trigonal CdZnSSe (P3m1), V_Cd^×, 36-atom cell, from the pure elements / revPBE (remark: doubtful: it includes the strain energy of another functional's geometry) / formation energy 2.96 eV
FeCo2 (P-6m2) / SevenNet-0 (machine-learned potential) / volume 11.1 Å³/atom
orthorhombic SrZrO3(100) slab (Pnma), 5.9 Å film / DFT-HSE06 / calculated smallest direct gap 4.596 eV
monoclinic Sc2GeSiO7 (Cm) / DFT-PBEsol / elastic Debye temperature 574.1 K
orthorhombic TaWO4 (Cmmm) / DFT-PBE / volume 11.5 Å³/atom
trigonal ordered AlP0.5As0.5(11-20) slab (P3m1), 9.9 Å film / HSEsol / electron affinity 3.74 eV
rock-salt TaC (Fm-3m), B_C, 1 in 16 / DFT-PBE / density of states within about 0.4 eV of the Fermi level 0.325 states/eV per atom
rhombohedral SnHgSeTe (R3m), freestanding sheet, 1 layer / PBE+D3(BJ) / calculated smallest direct gap 0.290 eV
orthorhombic WMo2Si6 (C222) / PET-OMAD-S (machine-learned potential) / volume 13.2 Å³/atom
cubic MnGa4 (Im-3m) / DFT-PBEsol / density of states within about 0.4 eV of the Fermi level 0.372 states/eV per atom / largest spin moment on one atom 1.039 μB; vs expt.: ordered moment 0.8 μB (for Mn, at 1.5 K, by neutron powder diffraction, on a polycrystal)
rhombohedral ordered In0.6Al0.4As(11-20) slab (R3m), 8.4 Å film / DFT (LDA) / electron affinity 4.20 eV
tetragonal ordered Hf0.5Zr0.5O2 (I41/a) / DFT-PBE (remark: doubtful: it includes the strain energy of another functional's geometry) / formation energy -3.46 eV/atom
trigonal TiHfNbC3 (P3m1) / DFT-PBEsol / lattice constant a 3.152 Å / lattice constant c 7.695 Å
triclinic In4Al3GaP4As4 (P1) / DFT-PBEsol / density 4.470 g/cm³ / mean distance to the nearest neighbour 2.445 Å / lattice constant a 7.068 Å / lattice constant b 7.069 Å / lattice constant c 8.155 Å / mean distance from Ga to its 4 nearest neighbours 2.429 Å
orthorhombic InI (Cmcm) / rev-vdW-DF2 / calculated widest gap near the Fermi level 1.241 eV / calculated gap between filled and empty levels 1.241 eV
tetragonal ordered Mg0.8Zn0.2O(110) slab (I4/mmm), 6.3 Å film / revPBE+D3(BJ) / ionization energy 4.60 eV